DFT results

| formula | space group | system | method | result | measured |
|---|---|---|---|---|---|
| rock-salt ZrC | Fm-3m | N substituting for C, 1 in 16 | DFT-PBEsol | lattice constant a 4.661 Å; mean distance from the doped site to its 6 nearest neighbours 2.330 Å; change in volume per atom -0.420 % | - |
| Hf4CN2 | No. 119 | arsenic substitutional on nitrogen (site 1 of 2), substituted fraction x = 1/10 | DFT-PBEsol | lattice constant a 4.573 Å; lattice constant c 9.251 Å; mean distance from the doped site to its 6 nearest neighbours 2.482 Å; change in volume per atom 3.906 % | - |
| CoNi2Si6 | No. 164 | - | DFT-PBE | lattice constant a 3.803 Å; lattice constant c 9.413 Å | - |
| As2Se3 | No. 12 | - | PBE+D3(BJ) | lattice constant a 13.24 Å; lattice constant b 3.746 Å; lattice constant c 9.283 Å; density 5.609 g/cm³; mean distance to the nearest neighbour 2.534 Å; β of the conventional cell 96.00 ° | a = 13.37, b = 3.73, c = 9.31 Å (powder, diffraction, on the paper's own axes); As2Se3 (amorphous, glass): density 4.64 g/cm³ |
| α-Ti | P63/mmc | - | DFT (LDA) | lattice constant a 2.861 Å; lattice constant c 4.527 Å; density 4.954 g/cm³; mean distance to the nearest neighbour 2.802 Å; shortest distance between two atoms 2.802 Å | a = 2.95, c = 4.686 Å, density 4.5 g/cm³ (298 K) |
| HfPtSi | No. 62 | gold substitutional on platinum, 12.5% Au-doped | DFT-PBEsol | lattice constant a 6.534 Å; lattice constant b 3.879 Å; lattice constant c 7.516 Å; mean distance from the doped site to its 4 nearest neighbours 2.537 Å; change in volume per atom 0.603 % | - |
| alpha-GeTe | - | - | DFT-PBE | lattice constant a 4.219 Å; lattice constant c 10.91 Å | a = 4.173, c = 10.691 Å (300 K, diffraction) |
| Cu3PSe4 | Pmn21 | - | DFT (r2SCAN) | lattice constant a 7.676 Å; lattice constant b 6.668 Å; lattice constant c 6.375 Å | a = 7.685, b = 6.656, c = 6.377 Å (on the paper's own axes) |
| rutile-type RuO2 | - | chlorine substitutional on oxygen, 25% Cl-doped | DFT-PBEsol | lattice constant a 4.809 Å; lattice constant c 3.138 Å; mean distance from the doped site to its 3 nearest neighbours 2.347 Å; change in volume per atom 16.37 % | - |
| fluorite-type Al2Cu | No. 225 | germanium substitutional on aluminum, 25% Ge-doped | DFT (r2SCAN) | lattice constant a 5.736 Å; mean distance from the doped site to its 4 nearest neighbours 2.490 Å; change in volume per atom 0.170 % | - |
| Li7TaO6 | No. 146 | nickel substitutional on lithium (site 3 of 3), 14.3% Ni-doped | DFT (LDA) | lattice constant a 5.487 Å; lattice constant c 14.45 Å; mean distance from the doped site to its 3 nearest neighbours 2.087 Å; change in volume per atom 2.339 % | - |
| CsAl3 | No. 22 | - | DFT (r2SCAN) | lattice constant a 9.234 Å; lattice constant b 9.237 Å; lattice constant c 15.77 Å | - |
| C | No. 227 | substitutional phosphorus dopant, substituted fraction x = 1/54 | DFT-PBE | lattice constant a 3.602 Å; mean distance from the doped site to its 4 nearest neighbours 1.707 Å; change in volume per atom 2.881 % | - |
| NiCu | No. 221 | germanium substitutional on copper, 12.5% Ge-doped | DFT-PBEsol | lattice constant a 2.792 Å; mean distance from the doped site to its 8 nearest neighbours 2.398 Å; change in volume per atom 0.747 % | - |
| NbO | No. 221 | - | DFT-PBEsol | lattice constant a 4.191 Å; density 7.369 g/cm³; mean distance to the nearest neighbour 2.096 Å; shortest distance between two atoms 2.096 Å | a = 4.211 Å (cubic), density 7.3 g/cm³ (X-ray) |
| TaMoS4 | No. 187 | bismuth substitutional on molybdenum, substituted fraction x = 1/4 | PBE+D3(BJ) | lattice constant a 3.327 Å; lattice constant c 11.88 Å; mean distance from the doped site to its 6 nearest neighbours 2.648 Å; change in volume per atom 5.261 % | - |